[a Pourbaix diagram (r²SCAN, with tabulated energies of ions and oxides)] TiW2CoB3 (Cmcm), pH: 7: ΔG_pbx (pH 7, 1.23 V) = 6.33 eV per atom, fraction of non-O, non-H atoms dissolved or released as gas at pH 7 and 1.23 V = 71 %, volume ratio of oxygen-containing solid products to the parent phase at pH 7 and 1.23 V = 0.9